Computed values

When CuInAl intermetallic (space group F-43m, cubic) is calculated with GGA-PBE, the average volume per atom is 18.9 A^3/atom.
When Fe3Ni (space group Fm-3m) is calculated with PET-OMat-S (machine-learned potential), the average volume per atom is 11.5 A^3/atom.
We ran PET-OMAD-S+D3(BJ) (machine-learned potential) on Cd3SeS2 (space group Imm2, orthorhombic) and found that its average volume per atom is 25.1 A^3/atom.
When TlBS3 (space group P21/c) is calculated with GGA-PBEsol, the average volume per atom is 20.7 A^3/atom. Experimentally, it has a volume of 21.44 Å³/atom (diffraction).
When barium titanium tin oxide (Ba2TiSnO6) (space group Fm-3m, cubic) is calculated with vdW-DF2, the average volume per atom is 14.8 A^3/atom.
We ran SevenNet-0 (machine-learned potential) on In3PAs2 (space group Imm2, orthorhombic) and found that its average volume per atom is 28.3 A^3/atom.
When hexagonal FeTe (space group P63/mmc) is calculated with MACE-MPA-0 (machine-learned potential), the average volume per atom is 18.5 A^3/atom. In the lab, FeTe (P63/mmc) shows a volume of 17.67 Å³/atom (diffraction).
When ordered PbS0.25Se0.75 (space group C2/m, monoclinic) is calculated with MACE-MPA-0 (machine-learned potential), the average volume per atom is 29.5 A^3/atom.